{"formula": "HfWN₂", "sg": "P6̄", "xc": "SevenNet-l3i5 (machine-learned potential)", "shear modulus (Hill average) [GPa]": 65.39, "Young's modulus (Hill average) [GPa]": 181.4, "elastic constant C11 [GPa]": 320.2, "elastic constant C12 [GPa]": 243.8, "elastic constant C13 [GPa]": 206.2, "elastic constant C33 [GPa]": 469.5}
{"formula": "ordered Mg₀.₁₂₅Zn₀.₈₇₅Te", "sg": "Pm", "xc": "SevenNet-l3i5 (machine-learned potential)", "shear modulus (Hill average) [GPa]": 17.56, "Young's modulus (Hill average) [GPa]": 46.33}
{"formula": "rock-salt tin monoselenide", "xc": "DFT (r2SCAN)", "shear modulus (Hill average) [GPa]": 31.78, "Young's modulus (Hill average) [GPa]": 79.45, "elastic constant C11 [GPa]": 135.7, "elastic constant C12 [GPa]": 11.65, "elastic constant C44 [GPa]": 19.60, "Poisson's ratio (Hill average)": 0.250, "measured": "SnSe (α, Pnma): shear modulus = 16 GPa, Young's modulus = 39 GPa, Poisson's ratio = 0.22"}
{"formula": "ordered SrTi₀.₅Hf₀.₅O₃", "sg": "P4mm", "xc": "DFT-LDA", "shear modulus (Hill average) [GPa]": 97.23, "Young's modulus (Hill average) [GPa]": 245.7, "elastic constant C11 [GPa]": 330.8, "elastic constant C12 [GPa]": 133.2, "elastic constant C13 [GPa]": 97.74}
{"formula": "ZrMoS₄", "sg": "P6̄m2", "xc": "GFN1-xTB (tight binding)", "remark": "doubtful: it relaxed to a cell whose proportions differ from the given one's by over 8%", "shear modulus (Hill average) [GPa]": 20.28, "Young's modulus (Hill average) [GPa]": 53.99, "elastic constant C11 [GPa]": 128.2, "elastic constant C12 [GPa]": 54.92, "elastic constant C13 [GPa]": 16.98}
{"formula": "ordered In₀.₅Ga₀.₅AlO₃", "sg": "R3", "xc": "SevenNet-l3i5 (machine-learned potential)", "shear modulus (Hill average) [GPa]": 91.45, "Young's modulus (Hill average) [GPa]": 237.0, "elastic constant C11 [GPa]": 355.8, "elastic constant C12 [GPa]": 149.6, "elastic constant C13 [GPa]": 106.2, "elastic constant C33 [GPa]": 316.6}
{"formula": "Nb2CTi", "sg": "R-3m", "xc": "SevenNet-0 (machine-learned potential)", "shear modulus (Hill average) [GPa]": 36.73, "Young's modulus (Hill average) [GPa]": 102.9, "elastic constant C11 [GPa]": 263.2, "elastic constant C12 [GPa]": 145.6, "elastic constant C13 [GPa]": 127.0, "elastic constant C33 [GPa]": 230.5}
{"formula": "CsPbIClBr", "sg": "Pmmm", "xc": "MACE-MPA-0 (machine-learned potential)", "shear modulus (Hill average) [GPa]": 7.76, "Young's modulus (Hill average) [GPa]": 20.53, "Poisson's ratio (Hill average)": 0.322, "longitudinal speed of sound in a polycrystal [km/s]": 2.613, "transverse speed of sound in a polycrystal [km/s]": 1.338, "elastic Debye temperature [K]": 125.8}
{"formula": "ordered AlP₀.₆As₀.₄", "sg": "R3m", "xc": "MACE-MPA-0 (machine-learned potential)", "shear modulus (Hill average) [GPa]": 40.01, "Young's modulus (Hill average) [GPa]": 104.6, "elastic constant C11 [GPa]": 152.8, "elastic constant C12 [GPa]": 63.72, "elastic constant C13 [GPa]": 53.92, "elastic constant C33 [GPa]": 166.6}
{"formula": "ordered MgS₀.₄Se₀.₄Te₀.₂", "sg": "R3m", "xc": "PET-OMat-S+D3(BJ) (machine-learned potential)", "shear modulus (Hill average) [GPa]": 15.08, "Young's modulus (Hill average) [GPa]": 41.06, "elastic constant C11 [GPa]": 70.90, "elastic constant C12 [GPa]": 41.24, "elastic constant C13 [GPa]": 35.64, "elastic constant C33 [GPa]": 77.07}
{"formula": "Y₃InN₄", "sg": "I4/mmm", "xc": "PET-OMAD-S (machine-learned potential)", "shear modulus (Hill average) [GPa]": 101.0, "Young's modulus (Hill average) [GPa]": 249.2, "elastic constant C11 [GPa]": 299.8, "elastic constant C12 [GPa]": 79.13, "elastic constant C13 [GPa]": 91.73, "elastic constant C33 [GPa]": 281.7}
{"formula": "Ta₂NbC₃", "sg": "P3̄m1", "xc": "PET-OMat-S (machine-learned potential)", "shear modulus (Hill average) [GPa]": 174.1, "Young's modulus (Hill average) [GPa]": 438.5, "elastic constant C11 [GPa]": 523.8, "elastic constant C12 [GPa]": 176.1, "elastic constant C13 [GPa]": 212.8, "elastic constant C33 [GPa]": 487.4}
{"formula": "ordered Mg₀.₅Zn₀.₅O", "sg": "R3m", "xc": "MACE-MPA-0 (machine-learned potential)", "shear modulus (Hill average) [GPa]": 45.44, "Young's modulus (Hill average) [GPa]": 121.2, "elastic constant C11 [GPa]": 205.4, "elastic constant C12 [GPa]": 92.37, "elastic constant C13 [GPa]": 73.94, "elastic constant C33 [GPa]": 202.7}
{"formula": "wurtzite cadmium selenide", "sg": "P6₃mc", "xc": "DFT (PBEsol)", "shear modulus (Hill average) [GPa]": 14.83, "Young's modulus (Hill average) [GPa]": 40.64, "elastic constant C11 [GPa]": 72.96, "elastic constant C12 [GPa]": 44.63, "elastic constant C13 [GPa]": 37.88, "measured": "shear modulus = 15.3 GPa, Young's modulus = 50 GPa, C11 = 70.46 GPa (hexagonal, single crystal, 298 K), C12 = 46.09 GPa (single crystal, 298 K), C13 = 39.26 GPa (single crystal, 300 K)"}
{"formula": "TiTa₅C₆", "sg": "P3̄m1", "xc": "PET-OMAD-S (machine-learned potential)", "shear modulus (Hill average) [GPa]": 160.7, "Young's modulus (Hill average) [GPa]": 407.4, "elastic constant C11 [GPa]": 495.8, "elastic constant C12 [GPa]": 167.5, "elastic constant C13 [GPa]": 214.8, "elastic constant C33 [GPa]": 447.5, "measured": "TiTa5C6 (alloy, Fm-3m): Young's modulus = 544 GPa"}
{"formula": "Ti₃Mo₃Al₂C₄", "sg": "P3m1", "xc": "MACE-MPA-0 (machine-learned potential)", "shear modulus (Hill average) [GPa]": 120.4, "Young's modulus (Hill average) [GPa]": 301.3, "elastic constant C11 [GPa]": 385.2, "elastic constant C12 [GPa]": 128.0, "elastic constant C13 [GPa]": 126.9, "elastic constant C33 [GPa]": 295.6}
{"formula": "Ni₃Au₅", "sg": "P4mm", "xc": "PET-OMat-S (machine-learned potential)", "shear modulus (Hill average) [GPa]": 26.36, "Young's modulus (Hill average) [GPa]": 74.74, "elastic constant C11 [GPa]": 166.3, "elastic constant C12 [GPa]": 140.7, "elastic constant C13 [GPa]": 147.0, "elastic constant C33 [GPa]": 162.7}
{"formula": "niobium arsenide", "sg": "I4₁md", "xc": "SevenNet-l3i5 (machine-learned potential)", "shear modulus (Hill average) [GPa]": 71.40, "Young's modulus (Hill average) [GPa]": 189.0, "elastic constant C11 [GPa]": 270.0, "elastic constant C12 [GPa]": 168.8, "elastic constant C13 [GPa]": 138.7, "elastic constant C33 [GPa]": 203.4}
{"formula": "Y4Sc3InN8", "sg": "P2/m", "xc": "PET-MAD-S 1.6 (machine-learned potential)", "shear modulus (Hill average) [GPa]": 118.7, "Young's modulus (Hill average) [GPa]": 287.3, "Poisson's ratio (Hill average)": 0.210, "longitudinal speed of sound in a polycrystal [km/s]": 7.561, "transverse speed of sound in a polycrystal [km/s]": 4.579, "elastic Debye temperature [K]": 638.3}
{"formula": "PtPbSeTe", "sg": "P4/mmm", "xc": "PET-OMAD-S (machine-learned potential)", "shear modulus (Hill average) [GPa]": 25.54, "Young's modulus (Hill average) [GPa]": 69.51, "elastic constant C11 [GPa]": 136.3, "elastic constant C12 [GPa]": 109.7, "elastic constant C13 [GPa]": 20.22, "elastic constant C33 [GPa]": 180.0}
{"formula": "Ru3IrCo3", "sg": "P3m1", "xc": "PET-OMat-S (machine-learned potential)", "shear modulus (Hill average) [GPa]": 131.9, "Young's modulus (Hill average) [GPa]": 334.9, "elastic constant C11 [GPa]": 448.0, "elastic constant C12 [GPa]": 155.1, "elastic constant C13 [GPa]": 133.7, "elastic constant C33 [GPa]": 437.6}
{"formula": "zinc-blende gallium antimonide", "sg": "F4̄3m", "xc": "DFT (PBEsol)", "shear modulus (Hill average) [GPa]": 30.92, "Young's modulus (Hill average) [GPa]": 77.65, "elastic constant C11 [GPa]": 82.09, "elastic constant C12 [GPa]": 38.33, "elastic constant C44 [GPa]": 38.99, "Poisson's ratio (Hill average)": 0.256, "measured": "shear modulus = 35.4 GPa (zincblende, isotropic polycrystal average), Young's modulus = 76 GPa (cubic, 298 K), C11 = 88.39 GPa (single crystal, 298 K), C12 = 40.26 GPa (zincblende, 298 K), C44 = 43.3 GPa (cubic, 298 K), Poisson's ratio = 0.3 (sphalerite)"}
{"formula": "Mg2GeSiO6", "sg": "Cc", "xc": "SevenNet-0 (machine-learned potential)", "shear modulus (Hill average) [GPa]": 49.79, "Young's modulus (Hill average) [GPa]": 126.7, "Poisson's ratio (Hill average)": 0.272, "longitudinal speed of sound in a polycrystal [km/s]": 6.778, "transverse speed of sound in a polycrystal [km/s]": 3.791, "elastic Debye temperature [K]": 552.5}
{"formula": "NbNi₉In₂", "sg": "P4/mmm", "xc": "PET-OMat-S (machine-learned potential)", "shear modulus (Hill average) [GPa]": 76.84, "Young's modulus (Hill average) [GPa]": 200.6, "elastic constant C11 [GPa]": 243.2, "elastic constant C12 [GPa]": 137.7, "elastic constant C13 [GPa]": 136.3, "elastic constant C33 [GPa]": 236.3}
{"formula": "wurtzite AlSb", "sg": "P63mc", "xc": "PET-OMat-S (machine-learned potential)", "shear modulus (Hill average) [GPa]": 27.84, "Young's modulus (Hill average) [GPa]": 69.77, "elastic constant C11 [GPa]": 87.40, "elastic constant C12 [GPa]": 31.85, "elastic constant C13 [GPa]": 22.03, "elastic constant C33 [GPa]": 97.18, "measured": "AlSb (F-43m): shear modulus = 31.9 GPa, Young's modulus = 83 GPa (polycrystal, 298 K)"}
{"formula": "double perovskite cesium sodium scandium chloride", "xc": "DFT (PBEsol)", "shear modulus (Hill average) [GPa]": 12.92, "Young's modulus (Hill average) [GPa]": 32.60, "elastic constant C11 [GPa]": 45.14, "elastic constant C12 [GPa]": 11.67, "elastic constant C44 [GPa]": 10.85}
{"formula": "Al₅B₂N₇", "sg": "R3m", "xc": "PET-OMat-S (machine-learned potential)", "shear modulus (Hill average) [GPa]": 100.5, "Young's modulus (Hill average) [GPa]": 260.7, "elastic constant C11 [GPa]": 326.1, "elastic constant C12 [GPa]": 190.5, "elastic constant C13 [GPa]": 90.04, "elastic constant C33 [GPa]": 538.6}
{"formula": "YAlN₂", "sg": "P3m1", "xc": "SevenNet-0 (machine-learned potential)", "shear modulus (Hill average) [GPa]": 30.74, "Young's modulus (Hill average) [GPa]": 84.81, "elastic constant C11 [GPa]": 162.2, "elastic constant C12 [GPa]": 79.58, "elastic constant C13 [GPa]": 98.04, "elastic constant C33 [GPa]": 188.2}
{"formula": "MoSTe", "sg": "P63mc", "xc": "vdW-DF", "shear modulus (Hill average) [GPa]": 21.67, "Young's modulus (Hill average) [GPa]": 53.78, "elastic constant C11 [GPa]": 137.0, "elastic constant C12 [GPa]": 37.98, "elastic constant C13 [GPa]": 6.54}
{"formula": "ordered Sn₀.₁₂₅Si₀.₈₇₅", "sg": "P4̄3m", "case": "on the lattice of GeSi7", "xc": "DFT-LDA", "shear modulus (Hill average) [GPa]": 58.02, "Young's modulus (Hill average) [GPa]": 148.2, "elastic constant C11 [GPa]": 168.8, "elastic constant C12 [GPa]": 81.77, "elastic constant C44 [GPa]": 70.33}
{"formula": "ordered Ga₀.₅Al₀.₅P", "sg": "P3m1", "case": "on the lattice of GaAlAs2", "xc": "DFT-LDA", "shear modulus (Hill average) [GPa]": 47.00, "Young's modulus (Hill average) [GPa]": 108.5, "elastic constant C11 [GPa]": 120.4, "elastic constant C12 [GPa]": 23.51, "elastic constant C13 [GPa]": 12.06}
{"formula": "AgInAsCl", "sg": "I2₁2₁2₁", "xc": "PET-OMat-S (machine-learned potential)", "shear modulus (Hill average) [GPa]": 9.05, "Young's modulus (Hill average) [GPa]": 21.79}